According to PBE+D3(BJ), AlGa3Te2Se2 (space group P3m1) has a bulk modulus of 29 GPa.
At the GGA-PBEsol level, γ′-AlCo₃ shows a calculated band gap of 0.00 eV.
According to PBE+D3(BJ), the Bi_Se defect in Sn₃S₅Se (space group P3m1, No. 156) (site fraction 1/4) has a lattice constant a of 3.685 Å, a lattice constant c of 17.90 Å, a mean distance from the doped site to its 3 nearest neighbours of 3.044 Å and a change in volume per atom of 0.953 %.
According to HSE06@PBE, a 2D sheet of bismuth telluroiodide (space group P3m1, No. 156) (1L) has a calculated band gap of 2.11 eV. Experiment gives bulk BiTeI (P3m1) an optical gap of 0.39 eV (295 K, absorption).
At the GGA-PBEsol level, a neutral Te vacancy (next to 4 Mg) in Mg2CdZnTe4 (space group P3m1) (32-atom cell, from the pure elements) (remark: doubtful) shows a defect formation energy of 3.36 eV.
According to PBE+D3(BJ), a 2D sheet of ordered Ta₀.₅Nb₀.₅OS (space group Cm, No. 8) (2-layer) has a density of states within about 0.2 eV of the Fermi level of 0.404 states/eV per atom.
According to PBE+D3(BJ), PtSnS₄ (space group C2/m, No. 12) has a volume of 20.4 Å³/atom.
According to r2SCAN+rVV10, InAlPBi (space group Cm, No. 8) has a shear modulus (Hill average) of 27.42 GPa, a Young's modulus (Hill average) of 70.69 GPa, a Poisson's ratio (Hill average) of 0.289, a longitudinal speed of sound in a polycrystal of 4.071 km/s, a transverse speed of sound in a polycrystal of 2.217 km/s and an elastic Debye temperature of 241.3 K.
At the PET-MAD-S 1.6 (machine-learned potential) level, zinc-blende GaSb (space group F-43m) shows a longitudinal speed of sound in a polycrystal of 3.976 km/s, a transverse speed of sound in a polycrystal of 2.286 km/s and an elastic Debye temperature of 246.2 K. In the lab, GaSb (F-43m) shows a longitudinal speed of sound of 4.26 km/s (298 K), a transverse speed of sound of 2.52 km/s and a Debye temperature of 266 K.
At the PW91 level, L10 GaMn shows a net moment of 1.17 μB/atom.
According to PET-OMat-S (machine-learned potential), FeCo2Ni2 (space group I4/mmm) has a shear modulus (Hill average) of 65.78 GPa, a Young's modulus (Hill average) of 175.6 GPa, an elastic constant C11 of 322.5 GPa, an elastic constant C12 of 75.64 GPa, an elastic constant C13 of 138.2 GPa and an elastic constant C33 of 245.5 GPa.
At the r2SCAN meta-GGA level, the Sc_Ti defect in MoTiS₂Te₂ (space group P3m1, No. 156) (site fraction 1/4) (remark: doubtful: it includes the strain energy of another functional's geometry) shows a substitution energy of -0.44 eV.
At the DFT-LDA level, MgAg2Cd (space group Fm-3m) shows a density of states within about 0.2 eV of the Fermi level of 0.252 states/eV per atom and a mean Fermi velocity of 14.12 10⁵ m/s.
At the r2SCAN meta-GGA level, InPtLa (space group P-62m, No. 189) shows a lattice constant a of 7.725 Å, a lattice constant c of 4.180 Å, a density of 10.35 g/cm³, a mean distance to the nearest neighbour of 2.957 Å and a shortest distance between two atoms of 2.821 Å. Experiment gives it a = 7.699, c = 4.133 Å (hexagonal ZrNiAl-type, 300 K, powder XRD).
At the HSEsol level, beta-silicon nitride(0001) (space group P6₃/m, No. 176) (thickness t = 7.3 Å) shows an ionization energy of 6.69 eV.
At the rigid-ion Morse (force field) level, high-temperature clinoenstatite (magnesium metasilicate) shows a volume of 11.0 Å³/atom. Experimentally, MgSiO3 (Pbca) has a volume of 10.43 Å³/atom (diffraction).
According to GGA-PBEsol, Cr₂BaAs₂(101) (space group I4/mmm, No. 139) (thickness t = 11.4 Å) (remark: not the ground state) has a surface energy of 1.11 J/m2.
At the GGA-PBEsol level, a slab model of the (0001) surface of IrRu (thickness ≈ 9 Å, indexed as {0001} in the underlying hexagonal cell) shows a lattice constant a of 2.710 Å, a mean distance to the nearest neighbour of 2.615 Å and a height between the outermost atoms of 6.312 Å.
At the PW91 level, the Ge_In defect in corundum-type indium(III) sulfide (site fraction 1/12) (remark: doubtful: it includes the strain energy of another functional's geometry) shows a substitution energy of 1.31 eV.
At the GGA-PBE level, Sn₃Ag₅PdCo₃ (space group P3m1, No. 156) shows a density of states within about 0.4 eV of the Fermi level of 0.725 states/eV per atom, a spin polarisation near the Fermi level of -54.35 % and a largest spin moment on one atom of 1.717 μB.
According to HSEsol, a slab model of the (110) surface of ordered Sc₀.₅Al₀.₅N (~8 Å thick ({100} of the parent cubic lattice), outermost Sc replaced by Ga) has an ionization energy of 5.52 eV.
At the MACE-MPA-0 (machine-learned potential) level, ZnCdMgTe₃ (space group P3m1, No. 156) shows a bulk modulus of 37 GPa.
According to GGA-PBEsol, TiSnGeSiO8 (space group P1) has a bulk modulus of 11 GPa.
At the r2SCAN meta-GGA level, SnGe₂N₄ (space group P2₁/m, No. 11) shows a lattice constant a of 8.271 Å, a lattice constant b of 3.191 Å, a lattice constant c of 8.345 Å, a density of 5.522 g/cm³, a mean distance to the nearest neighbour of 1.864 Å and a β of the conventional cell of 119.1 °.
According to DFT-LDA, the neutral V_In defect in indium arsenide (space group P3m1, No. 156) (periodic cell with 36 atoms) (remark: doubtful: the moment doesn't fit the electron count, so bands are partly filled on this k-mesh) has a calculated gap between filled and empty levels of 0.000 eV.
At the GGA-PBEsol level, HfTiNb4Mn2P4 (space group Pm) shows a volume of 14.3 Å³/atom.
At the r2SCAN meta-GGA level, alpha-germanium telluride(11-20) (space group R3m, No. 160) (thickness t = 6.3 Å) shows a mean distance to the nearest neighbour of 2.647 Å, a distance between the film's outermost nuclei of 4.057 Å and a shortest distance between two atoms of 2.537 Å.
At the GGA-PBEsol level, PtScMgSi(10-10) (space group P6₃mc, No. 186) (thickness t = 3.7 Å) shows a density of states within about 0.2 eV of the Fermi level of 1.088 states/eV per atom.
At the GGA-PBE level, a sheet of W3Se4S2 shows an electron affinity of 3.63 eV.
According to GGA-PBEsol, the neutral V_Pd defect in orthorhombic palladium monogermanide (periodic cell with 32 atoms) has a mean outward shift of the defect site's first shell of neighbours of -0.070 Å and a largest shift of a host atom of 0.175 Å.
According to rev-vdW-DF2, a (001) film of GeO2 (about 9 Å thick, with Se for the outermost O) has a density of states within about 0.2 eV of the Fermi level of 0.362 states/eV per atom.
At the r2SCAN meta-GGA level, a neutral Si vacancy (next to 6 Ni and 3 Pd) in PdNiSi (space group P31m) (27-atom cell) shows a density of states within about 0.4 eV of the Fermi level of 0.434 states/eV per atom.